Formula	Symmetry	System	Theory	Remark	Result	measured
germanous oxide	Imm2, #44	at 4 gigapascals	r²SCAN+rVV10	-	longest distance from O to its first shell of neighbours 1.952 Å; change in volume -18.32 %	-
Sn5S4Te	C2/m	-	DFT (PBEsol)	-	volume 25.0 Å³/atom	-
Ag₅Ba	F4̄3m, #216	-	PET-OMat-S (machine-learned potential)	-	longitudinal speed of sound in a polycrystal 2.734 km/s; transverse speed of sound in a polycrystal 0.906 km/s; elastic Debye temperature 108.5 K	-
Al₄InP₄As	R3m, #160	uniaxially strained by -1% along [11̄00]	DFT (PBEsol)	without LO-TO splitting	highest zone-center phonon 462 cm-1	-
AgCuS	P63/mmc	-	vdW-DF-cx	doubtful: it relaxed to a cell whose proportions differ from the given one's by over 8%	lowest optical phonon at the zone centre (negative if imaginary) 46.85 cm⁻¹	-
Ag₃Na₃Sb₂	R3̄m, #166	-	MACE-MPA-0 (machine-learned potential)	-	elastic constant C44 13.18 GPa; Poisson's ratio (Hill average) 0.307; longitudinal speed of sound in a polycrystal 3.063 km/s; transverse speed of sound in a polycrystal 1.616 km/s; elastic Debye temperature 179.8 K	-
Ga₃In₂P₄Sb	R3m, #160	-	DFT (r2SCAN)	-	volume 24.1 Å³/atom	-
Sn₂GeSi	R3m, #160	-	r²SCAN+rVV10	-	formation energy 0.13 eV/atom	-
calcium indium oxide	Fd3̄m, #227	-	DFT (PBEsol)	-	Poisson's ratio (Hill average) 0.364; longitudinal speed of sound in a polycrystal 5.737 km/s; transverse speed of sound in a polycrystal 2.650 km/s; elastic Debye temperature 367.0 K	-
NaKTe	P6̄2m, #189	-	DFT (r2SCAN)	-	formation energy -1.19 eV/atom	-
ZnMg₃Se₄	Amm2, #38	biaxial ε_∥ = -1%, (010) plane	DD-r²SCANH	-	theoretical band gap 4.06 eV	-
Al2S3	I41md	-	hybrid DFT (HSE06)	-	density 2.064 g/cm³; mean distance to the nearest neighbour 2.230 Å; lattice constant a 6.743 Å; lattice constant c 10.62 Å; mean distance from Al to its 4 nearest neighbours 2.272 Å	Al2S3 (wurtzite): density = 2550 kg/m³
Ta₂SiGe₃	Cm, #8	-	DFT (PBEsol)	-	density of states within about 0.2 eV of the Fermi level 0.272 states/eV per atom; shear modulus (Hill average) 137.8 GPa; Young's modulus (Hill average) 325.4 GPa; Drude plasma energy (mean over directions) 5.572 eV; resistivity times mean free path, ρλ (mean over directions) 13.58 10⁻¹⁶ Ω m²; Poisson's ratio (Hill average) 0.181	-
pyrophyllite dehydroxylate (Al₂Si₄O₁₁)	-	-	SevenNet-l3i5+D3(BJ) (machine-learned potential)	-	volume 13.1 Å³/atom	volume = 13.06 Å³/atom (diffraction)
In₅P₄Sb	I4̄m2, #119	-	GFN1-xTB (tight binding)	-	volume 27.9 Å³/atom	-
GaAl2As3	C222	-	DFT-LDA	-	hole mass (harmonic mean over directions) 0.186 m_e; shear modulus (Hill average) 42.07 GPa; Young's modulus (Hill average) 106.5 GPa; Poisson's ratio (Hill average) 0.266; Vickers hardness (empirical estimate) 6.353 GPa	-